Benchmark for K2TiSi3O9 (R3)

Volume
- calculated, r²SCAN: 14.36 Å³/atom
- calculated, r²SCAN+rVV10: 14.08 Å³/atom
- lab: 14.32 Å³/atom (diffraction)